Q: What does optB86b-vdW give for Ta_{Ti} in Nb2Ti [I4/mmm, #139] (substituted fraction x = 1/9) (remark: doubtful: it includes the strain energy of another functional's geometry)?
A: The substitution energy is -0.11 eV.

Task: estimate the DFT (PBEsol) result for As3Na2Pb4Rb2Sb [Cm, #8].
Answer: bulk modulus B 23 GPa

Q: What does optB88-vdW give for Hg substituting for Al in CoAl2S4 [I41/amd] (1 in 8) (remark: not the ground state; doubtful: the moment doesn't fit the electron count, so bands are partly filled on this k-mesh)?
A: The net magnetic moment of the simulation cell (spin only) is 11.43 μB and the largest single-site spin moment (m_max) is 2.265 μB.

Q: What does r2SCAN+SOC give for In2La6NO [Fm-3m, #225]?
A: The density of states N(E) averaged over approximately E_F ± 0.4 eV is 0.522 states/eV per atom.

Task: estimate the DFT (PBEsol) result for V_{Hf}⁰ (15-fold site) in CoHf3 [Cmcm, #63] (Co-rich limit, 24-atom supercell).
Answer: defect formation enthalpy ΔH_f 2.79 eV

Q: What does HSEsol give for the (001) surface of Pd3Se4Tl2 [Fmmm, #69] (12.0 Å thick film)?
A: The E_vac − E_CBM is 3.93 eV.

Q: What does DFT (PBEsol) give for the (10-10) surface of InScTe2 [R-3m, #166] (10.8 Å thick film)?
A: The density of states N(E) averaged over approximately E_F ± 0.2 eV is 0.355 states/eV per atom.

Q: What does PET-MAD-S 1.6 (machine-learned potential) give for Au4Ta [I4/mmm, #139]?
A: The lowest optical phonon frequency at Γ (imaginary shown as negative) is 41.31 1/cm.

Q: What does DFT (PBEsol) give for CaO3Si-walstromite?
A: The formation energy is -3.08 eV/atom.
In the lab, CaO3Si (P-1) shows a formation enthalpy of -378.6 kcal/mol (β (wollastonite), 298 K).

Task: estimate the DFT (r2SCAN) result for the (110) surface of PdCrO4 [I41md] (6.7 Å film).
Answer: magnetization M 0.11 μB/atom

Task: estimate the MACE-MPA-0 (machine-learned potential) result for BaLuNiO5Yb [Imm2, #44].
Answer: Hill shear modulus 50.00 GPa, Young's modulus E in the Hill approximation 131.8 GPa, highest Gamma-point phonon wavenumber of the calculated cell 592.3 1/cm, ΔH_mix relative to BaYb2NiO5 (Immm) and BaLu2NiO5 (Immm) -28.92 meV per atom, Poisson's ratio from the Hill-averaged bulk and shear moduli 0.318 and aggregate compressional wave velocity V_P 4.639 km/s

Q: What does DFT (r2SCAN) give for Pt3TeS2Se3 [P3m1] (remark: doubtful)?
A: The density of states N(E) averaged over approximately E_F ± 0.4 eV is 0.212 states/eV per atom.

Task: estimate the DFT (r2SCAN) result for KLi2AcBi2 [P-3m1].
Answer: hole effective mass m_h* harmonically averaged over directions 0.230 m_e

Task: estimate the DFT (PBEsol) result for Mn substituting for Te (4-fold site) in Ga2Te5 [I4/m] (1 in 20) (remark: doubtful).
Answer: calculated widest DOS gap near the Fermi level E_F 0.220 eV
Measurements on Ga2Te5 (I4/m) find a smallest direct gap of 1.36 eV (film, optical absorption corrected for scattering).

Q: What does DFT (LDA) give for As_{Sn} (site 3 of 6) in SiSn [Pm, #6] (substituted fraction x = 1/12) (remark: doubtful: it includes the strain energy of another functional's geometry)?
A: The substitution energy is -0.15 eV.

Task: estimate the DFT (LDA) result for C3Nb2Zr2 [R-3m, #166] (remark: doubtful: it includes the strain energy of another functional's geometry).
Answer: formation energy -0.70 eV/atom

Q: What does SevenNet-0+D3(BJ) (machine-learned potential) give for Cl6Cu2Te [R-3, #148]?
A: The elastic constant C44 is 6.39 GPa and the Poisson's ratio from the Hill-averaged bulk and shear moduli is 0.324.

Q: What does r2SCAN+rVV10 give for C_{N} (site 2 of 4) in GaN8ScY6 [R-3m, #166] (substituted fraction x = 1/24)?
A: The net magnetic moment of the simulation cell (spin only) is 1 μB and the largest single-site spin moment (m_max) is 0.577 μB.

Task: estimate the revTPSS result for Ba2CuH6 [I4/mmm, #139].
Answer: density of states N(E) averaged over approximately E_F ± 0.4 eV 0.139 states/eV per atom

Task: estimate the hybrid DFT (HSE06) result for Ac4Cu3AgO4SeS3 [Cm].
Answer: cell volume per atom 19.0 Å3/atom

Task: estimate the N12-SX result for the (100) surface of GeHgRb2Se4 [I-4, #82] (15.5 Å thick film).
Answer: calculated direct gap E_g,dir 2.202 eV

Q: What does hybrid DFT (HSE06) give for the (100) surface of BaOSZn [Pca21, #29] (6.2 Å thick film)?
A: The average distance from each atom to its closest neighbor is 2.146 Å, the distance between the top and bottom atomic planes of the slab is 3.987 Å and the shortest interatomic distance d_min is 1.881 Å.

Task: estimate the DFT (PBEsol) result for the (100) surface of Co4Ir [I4/m, #87] (8.4 Å thick film).
Answer: calculated energy gap 0.00 eV

Q: What does MS-B86bl give for B3C5U4 [Pmm2, #25] (remark: doubtful: it includes the strain energy of another functional's geometry)?
A: The formation energy is -0.30 eV/atom.

Task: estimate the DFT (LDA) result for the (100) surface of BaInPdSn2 [I4mm, #107] (7.3 Å thick film) (remark: doubtful).
Answer: density of states N(E) averaged over approximately E_F ± 0.2 eV 0.530 states/eV per atom

Task: estimate the DFT (r2SCAN) result for the (001) surface of CdGeSe4Tl2 [I-42m, #121] (6.7 Å thick film).
Answer: average distance from each atom to its closest neighbor 2.626 Å, distance between the top and bottom atomic planes of the slab 6.691 Å and shortest interatomic distance d_min 2.295 Å

Task: estimate the hybrid DFT (HSE06) result for MgMnP [P4/nmm, #129].
Answer: density of states N(E) averaged over approximately E_F ± 0.4 eV 0.152 states/eV per atom, spin polarization near the Fermi level -91.22 % and largest single-site spin moment (m_max) 3.961 μB

Q: What does BEEF-vdW give for Cd_{In} in Ga2InN3 [Pmn21, #31] (substituted fraction x = 1/4)?
A: The substitution energy is 1.98 eV.

Q: What does DFT (PBEsol) give for B_{O} (next to 1 Al and 2 W) in AlO4W [Cmmm, #65] (with 25% boron)?
A: The density of states N(E) averaged over approximately E_F ± 0.4 eV is 0.395 states/eV per atom.

Q: What does AM05 give for MnFePd4Al8 [P2/m]?
A: The magnetization M is 0.18 μB/atom.

Task: estimate the DFT (LDA) result for the (010) surface of Cd2Mg2S3Se [Cm, #8] (4.1 Å thick film).
Answer: IP 6.44 eV

Task: estimate the HISS result for the (010) surface of VPd5 [Cmmm] (11.4 Å film) (remark: doubtful: it includes the strain energy of another functional's geometry).
Answer: surface formation energy 1.29 J/m²